Formula; Space group; Case; Functional; Remark; Volume [Å³/atom]; experiment
Ba3PdO4; I4/mmm; -; DFT-HSE06; -; 18.0; -
Ga2B3As3Sb2; Imm2; -; DFT-HSE06; -; 18.9; -
InHgBr; F-43m; -; DFT-PBEsol; -; 32.9; -
SnLiF3; R3m; -; DFT-PBEsol; doubtful: two programs disagree under PBEsol; 13.0; -
Zn6HfSc2; P6/mmm; -; DFT-r2SCAN; -; 16.8; -
Al4NPAs2; P-42m; -2% biaxial strain in the (001) plane; DFT-PBEsol; -; 18.0; -
AlCu; P2/m; -; MACE-MPA-0 (machine-learned potential); -; 13.6; AlCu (C2/m): volume 14.03 Å³/atom (diffraction)
AgPd4; C2/m; -; SevenNet-l3i5 (machine-learned potential); -; 15.9; -
ordered GeS0.5Te0.5; Cm; -; DFT (LDA); -; 22.3; -
Hg3Zn2MgSe4Te2; Cm; -; r2SCAN+D3(BJ); -; 28.0; -
AlCuNiTa; F-43m; -; DFT-r2SCAN; -; 13.4; -
wurtzite MgSe; P63mc; -4.5% biaxial strain in the (10-10) plane; DFT-r2SCAN; -; 25.1; -
Lu2OSeF2; R-3m; -1% biaxial strain in the (11-20) plane; DFT-r2SCAN; -; 14.6; -
trilithium niobate; I4/mmm; -; DFT-PBEsol; -; 8.9; Li3NbO4 (C2/m): volume 9.48 Å³/atom (300 K, diffraction)
MgBa2Se2Cl2; I4/mmm; -; DFT-r2SCAN; -; 30.6; -
Zr4YO9; P1; under an applied pressure of 7.5 GPa; DFT-HSE06; -; 11.7; -
ScRbTe2; P-3m1; -; DFT (LDA); -; 32.0; -
AgBaBr6; R-3m; -; DFT-PBEsol; -; 30.3; -
CoPt8; I4/mmm; -0.75% biaxial strain in the (001) plane; DFT-HSE06; doubtful; 14.9; -
NaCuHgSnSe4; I-4; +2.4% biaxial strain in the (110) plane; vdW-DF-C09; -; 28.1; -
La3Y3InGa2Ge3; C2; -; r2SCAN+rVV10+SOC; -; 25.9; -
Ni2BaSi; Pmmn; -; SOGGA; -; 19.0; -
SnSi4C; Imm2; under an applied pressure of 12 GPa; DFT (LDA); -; 16.4; -
AlZn2NaSe3S; Cm; -; DFT-r2SCAN; -; 23.6; -
silicon(IV) selenide; I-42d; -; PET-OMAD-S+D3(BJ) (machine-learned potential); doubtful: it relaxed to a cell whose proportions differ from the given one's by over 8%; 23.2; SiSe2 (Ibam): volume 28.25 Å³/atom (diffraction)
SnCa2Se2S2; Pbam; -; DFT-PBEsol; -; 23.8; -
SnIn2Ag; Cm; -; DFT-PBEsol; -; 23.3; -
Ag3TaSSe3; R3m; -; DFT-HSE06; -; 30.6; -
LaGeN2F; Cmcm; -; vdW-DF-C09; -; 15.4; -
CuLuSi; P6_3/mmc; -; BEEF-vdW; -; 17.7; volume 17.33 Å³/atom (diffraction)
SnAl2MgAs4; I-42m; -; optB86b-vdW; -; 25.5; -
yttrium(II) oxide; P6_3/mmc; -; DFT-r2SCAN; -; 14.0; -